Within DFT-LDA, orthorhombic carbon bisulfide (CS$_{2}$) [Pnma, orthorhombic] (remark: without LO-TO splitting) is found to have a highest optical phonon frequency at Γ of 1543 1/cm. When CS2 (Cmce) is measured, the highest zone-centre phonon is 1530 cm⁻¹ (ATR infrared). Within HSE06 hybrid DFT, trigonal SnB$_{2}$O$_{3}$F$_{2}$ [P31m, trigonal] is found to have a computed band gap of 5.71 eV. In experiments on it, the band gap is 5.1 eV (powder, UV-vis reflectance). CaIrO3-type magnesium metasilicate (at p = 3 GPa) was studied in HSE06 hybrid DFT, where its longest O bond length in the first coordination shell equals 1.795 angstrom and its volume change equals -1.287 %. trigonal TaMoTiC$_{3}$ [P3m1, trigonal] (uniaxial [0001] strain of -3%, laterally clamped) was studied in rSCAN, where its electronic DOS in a window of about ±0.2 eV centered on the Fermi energy equals 0.378 states/eV per atom. BaSrBi4O12 [C2/m] was studied in GGA-PBEsol, where its V/N equals 16.7 Å³/atom. Dy2CuGa [P4/mmm] (-1.5% uniaxial strain along [001]) was studied in LDA+U (remark: not the ground state), where its net magnetization equals 2.61 μ_B/atom. rhombohedral Au$_{3}$K$_{2}$CsSb$_{2}$ [R$\bar{3}$m, rhombohedral] was studied in r2SCAN meta-GGA, where its computed lowest direct band-gap energy E$_{dir}$ equals 1.287 eV. Within rVV10, C8H18N2Te4 [C2/m] is found to have a directionally averaged hole effective mass (harmonic mean) of 1.152 mₑ.